Simulation summary

hexagonal ZrAuCd4 (No. 191)
functional: PBEsol
density of states within about 0.2 eV of the Fermi level: 0.487 states/eV per atom

tetragonal Si5C4Ge (No. 82)
functional: LDA
remark: doubtful
mean electron mass: 0.24 electron masses

rhombohedral Pb3Zn2SeTe4 (No. 160), at the lattice parameters of Hg3Zn2SeTe4
functional: HISS+SOC
calculated smallest direct gap: 0.717 eV

trigonal TiPtS2Se2 (No. 164), under 1.5 GPa pressure
functional: BEEF-vdW
density of states within about 0.2 eV of the Fermi level: 0.182 states/eV per atom

SnSiGe2 (Pmm2), -1.6% uniaxial strain along [100]
functional: SCAN+rVV10
energy relative to the unstrained cell: 2.368 meV/atom
uniaxial stress, positive in tension: -1.892 GPa

orthorhombic CaLaPdAu (No. 38)
functional: PBEsol
density of states within about 0.2 eV of the Fermi level: 0.654 states/eV per atom
mean Fermi velocity: 4.299 10⁵ m/s
shear modulus (Hill average): 22.54 GPa
Young's modulus (Hill average): 60.58 GPa
Drude plasma energy (mean over directions): 3.961 eV
resistivity times mean free path, ρλ (mean over directions): 15.82 10⁻¹⁶ Ω m²

tetragonal Cr2PtAu5 (No. 139)
functional: LDA
density of states within about 0.2 eV of the Fermi level: 0.533 states/eV per atom
spin polarisation near the Fermi level: 60.75 %
largest spin moment on one atom: 3.704 μB

rhombohedral BaCaTi2O6 (No. 146)
functional: AK13
hole mass (harmonic mean over directions): 2.733 m_e

rhombohedral SnTe (No. 166), biaxial ε∥ = -0.75%, (0001) plane
functional: r2SCAN+rVV10
lowest optical phonon at the zone centre (negative if imaginary): 52.30 cm⁻¹

tetragonal CuAuZnGeS4 (No. 82)
functional: PET-MAD-S 1.6 (machine-learned potential)
remark: doubtful: the cell and its end members may not have kept one structure
energy of mixing from Cu2ZnGeS4 and Au2ZnGeS4 in the I-4 structure: 15.51 meV/atom

rhombohedral BaBiO3, -1.6% axial strain in the [0001] direction
functional: PBEsol
remark: without LO-TO splitting
top optical phonon: 484 cm⁻¹
measured: unstrained BaBiO3 (monoclinic distorted perovskite, C2/m): highest zone-centre phonon = 570 cm⁻¹ (Raman scattering)

orthorhombic SrCaMgPSb (No. 36)
functional: r2SCAN
density: 3.529 g/cm³
mean distance to the nearest neighbour: 2.804 Å
lattice constant a: 4.424 Å
lattice constant b: 16.86 Å
lattice constant c: 7.691 Å
mean distance from the P site to its 6 nearest neighbours: 2.888 Å

Hf3SSe4Te (P3m1), +1% uniaxial strain along [11-20]
functional: vdW-DF3-opt1
calculated band gap: 0.00 eV

In7AlN4P4 (P3m1)
functional: PBEsol
energy of formation: 0.02 eV per atom

orthorhombic Cu2In (No. 63)
functional: HSE06
remark: without LO-TO splitting
top optical phonon: 202 cm⁻¹

cubic MgS (No. 216)
functional: rMGGAC
calculated band gap: 4.73 eV

Ga4NAs2Sb (I-42m), at 1 GPa
functional: PBEsol
lowest optical phonon at the zone centre (negative if imaginary): 73.74 cm⁻¹

rhombohedral NaAg2AlF6 (No. 148)
functional: HSE06
energy of formation: -2.56 eV per atom

tetragonal Ag2AlBSe4 (No. 82)
functional: PBEsol
elastic constant C33: 84.97 GPa
elastic constant C44: 15.12 GPa
Poisson's ratio (Hill average): 0.386
longitudinal speed of sound in a polycrystal: 4.157 km/s
transverse speed of sound in a polycrystal: 1.792 km/s
elastic Debye temperature: 217.4 K

rhombohedral V3GaO6 (No. 146)
functional: PBEsol
net moment: 0.60 μB per atom

monoclinic Ga4Te3Se (No. 6), +3% shear deformation between [100] and [010]
functional: GLLB-SC
calculated band gap: 0.87 eV

rhombohedral Cd3PbSe4 (No. 160)
functional: r2SCAN
hole mass (harmonic mean over directions): 0.799 m_e

rhombohedral Mo2Mn3Si (No. 166)
functional: WC
net moment: 0.70 μB per atom

LiCaZnF6 (P312)
functional: PBEsol
remark: doubtful: a missing or small moment may come from starting with too little spin, or none
density of states within about 0.2 eV of the Fermi level: 1.054 states/eV per atom